Computed values

We ran rigid-ion Morse (force field) on delafossite cuprous aluminate [R-3m] (uniaxially strained by +1% along [0001]) and found that its volume is 9.9 Å³/atom. As measured, unstrained CuAlO2 (R-3m) has a volume of 10.04 Å³/atom (diffraction).
When AsIn2Sb [P-4m2] (uniaxially strained by +0.5% along [110]) is calculated with r²SCAN, the volume is 31.9 Å³/atom.
We ran SevenNet-l3i5 (machine-learned potential) on Ag3Al6Au5 [Amm2] (pressurized to 2.5 GPa) and found that its volume is 16.7 Å³/atom.
When TiNi4Ag [F-43m] (at 10 GPa) is calculated with GGA-PBEsol, the volume is 11.5 Å³/atom.
When Ta2Sn3SSe9 [P3m1] is calculated with rev-vdW-DF2, the volume is 24.2 Å³/atom.
We ran WC on In3La [Pm-3m] and found that its volume is 26.3 Å³/atom.
We ran SevenNet-l3i5 (machine-learned potential) on AlB4Mn3 [Pmmm] (under biaxial strain of -1% in the (001) plane) (remark: doubtful: it relaxed to a cell whose proportions differ from the given one's by over 8%) and found that its volume is 8.5 Å³/atom.
When AlAu [P2_1/m] (uniaxially strained by +0.5% along [001]) is calculated with r²SCAN, the volume is 17.1 Å³/atom.
We ran PET-OMat-S+D3(BJ) (machine-learned potential) on germanium carbide (GeC) [R3m] and found that its volume is 11.9 Å³/atom.
When TaPtSi [Pnma] is calculated with vdW-DF-cx, the volume is 15.1 Å³/atom.
We ran r2SCAN+D3(BJ) on C6H6N2O4S [Cc] (pressurized to 3 GPa) and found that its volume is 8.8 Å³/atom. As measured, C6H6N2O4S (Cc) at ambient pressure has a volume of 10.65 Å³/atom (291 K, diffraction).
When L10 FeNi [P4/mmm] is calculated with SevenNet-0 (machine-learned potential), the volume is 11.3 Å³/atom. As measured, FeNi (P4/mmm) has a volume of 11.49 Å³/atom (diffraction).
We ran GGA-PBEsol on As2Ga2NbTi [P4mm] and found that its volume is 16.5 Å³/atom.
We ran rev-vdW-DF2 on Mg2MnCl6 [C2/m] (spins alternating (110) planes) and found that its volume is 22.1 Å³/atom.
We ran MACE-MPA-0 (machine-learned potential) on CdRb4Sn2Zn [C2/m] and found that its volume is 41.4 Å³/atom.
When BeMg3S4 [I-42m] is calculated with PET-OMat-S (machine-learned potential), the volume is 20.7 Å³/atom.
We ran SevenNet-l3i5 (machine-learned potential) on Cu2Gd [Imma] (under biaxial strain of +1.5% in the (001) plane) and found that its volume is 18.6 Å³/atom.
When CMgTi3 [Pm-3m] is calculated with PET-MAD-S 1.6 (machine-learned potential), the volume is 15.3 Å³/atom.
We ran HSE06+D3 on C12H14N4O2 [P2_1/c] (pressurized to 1.5 GPa) and found that its volume is 8.1 Å³/atom. In the lab, C12H14N4O2 (P21/c) at ambient pressure shows a volume of 9.33 Å³/atom (288 K, diffraction).
When χ-Co3W (under biaxial strain of +2.4% in the (0001) plane) is calculated with HSE (remark: doubtful), the volume is 12.0 Å³/atom. In experiments on unstrained Co3W (P63/mmc), the volume is 11.69 Å³/atom (diffraction).
When GaKTe2 [I-42d] is calculated with TM, the volume is 34.3 Å³/atom.
We ran HSE on As4Ca3Hg2 [C2/m] and found that its volume is 24.2 Å³/atom.
We ran rVV10 on HfSe6VZr [R3] and found that its volume is 24.2 Å³/atom.
When Br2Cl4CsIrRb [I-4m2] (under biaxial strain of +2.4% in the (001) plane) is calculated with GAM, the volume is 32.2 Å³/atom.